Simulation summary

crystal  space group  case  functional  remark  result  measured
Nb1 P1 Ru1  F-43m  -  DFT-PBEsol  -  shear modulus (Hill average) 73.99 GPa; Young's modulus (Hill average) 199.3 GPa; elastic constant C11 289.8 GPa; elastic constant C12 181.2 GPa; elastic constant C44 91.04 GPa  -
Ag2 Hg1 S3 Se1 Sn1  Cm  -  PET-OMAD-S+D3(BJ) (machine-learned potential)  -  volume 24 Å³ per atom  -
2H-carborundum  -  -  PBEsol on HSE06 bands+SOC  -  hole mobility at 300 K (in the basal plane) 149.1 cm²/(V s); hole mobility at 300 K (along c) 125.9 cm²/(V s); hole mobility at 300 K (along the stress) 149.1 cm²/(V s); hole mobility at 300 K (across the stress, on average) 137.5 cm²/(V s)  SiC (4H, P63mc): hole mobility 120 cm²/(V s) (in the basal plane, 298 K), hole mobility 120 cm²/(V s) (along c, 298 K), hole mobility 115 cm²/(V s) (298 K, undoped)
Ba5 O1 Sb2 Se1  P4/mmm  -  TASK  -  hole mass (harmonic mean over directions) 0.371 m_e  -
Ag1 Cu1  P6/mmm  -  DFT-PBEsol  -  energy of formation 0.3 eV per atom  -
Al5 Ga1 N4 P2  P3m1  at 3 GPa  DFT (r2SCAN)  without LO-TO splitting  top optical phonon 767 cm⁻¹  -
1T-HfS2  P-3m1  -  B3LYP  -  calculated smallest direct gap 3.242 eV  -
As1 Cu3 S4  Pmn21  +1% biaxial strain parallel to (100), zero out-of-plane strain  DFT (r2SCAN)  -  lowest optical phonon at the zone centre (negative if imaginary) 63.85 cm⁻¹  -
Sn3Be3Se4Te2  P3m1  -  hybrid DFT (HSE06)  -  volume 29 Å³ per atom  -
LaSrPdAg  Amm2  -  DFT-PBEsol  -  resistivity at 300 K 30 μΩ cm  -
Ni1 Rh1 V1 W1  Pmmm  at the lattice parameters of VWRhPt  DFT (r2SCAN)  -  net moment 0.0 μB per atom  -
Ba1 Cl5 La1  C2/c  -  PET-MAD-S 1.6 (machine-learned potential)  without LO-TO splitting  top optical phonon 243 cm⁻¹  -
Li2CdSnBr6  R3  +1.5% biaxial strain in the (10-10) plane, other dimensions held  DFT (r2SCAN)  -  lowest optical phonon at the zone centre (negative if imaginary) 45.80 cm⁻¹  -
Co1 Ge1 V1  P63/mmc  -2.4% biaxial strain parallel to (0001), zero out-of-plane strain  PET-OMAD-S (machine-learned potential)  -  lowest optical phonon at the zone centre (negative if imaginary) 104.5 cm⁻¹  -
Cu2 Mg1 Se3 Sn1 Te1  Cm  -  N12  -  energy of formation -0.4 eV per atom  -
InAl3AsSb3  Amm2  -  PBEsol+SOC  -  lowest optical phonon at the zone centre (negative if imaginary) 42.74 cm⁻¹  -
Hg3 Te4 Zn1  Amm2  at 4 GPa  hybrid DFT (HSE06)  -  calculated band gap 0.6 eV  -
Ge2 S1 Se1  Cm  -  hybrid DFT (HSE06)  -  calculated band gap 0.4 eV  Ge2 S1 Se1 (alloy, Pnma): band gap 1.28 eV (optical absorption)
Ti4N5  I4/m  -  MACE-MPA-0 (machine-learned potential)  -  volume 10 Å³ per atom  -
Ge2 La1 Ru2 Sr1  P4mm  -  DFT-PBEsol  -  bulk modulus 61 GPa  -
Ba4 Ge4 Mg1 Zn3  I-42m  -  BEEF-vdW  -  energy of formation -0.5 eV per atom  -
Ti4MoWAl6  C2/m  -  WC  -  calculated band gap 0.0 eV  -
Cs3 F1 H2  P-3m1  -  DFT-PBEsol  -  static permittivity 10  -
barium silicide  P4332  (001) biaxial strain, ε = -2.4%  PBEsol+D3(BJ)-ATM+SOC  -  energy relative to the unstrained cell 8.467 meV/atom; mean in-plane stress, positive in tension -2.401 GPa  -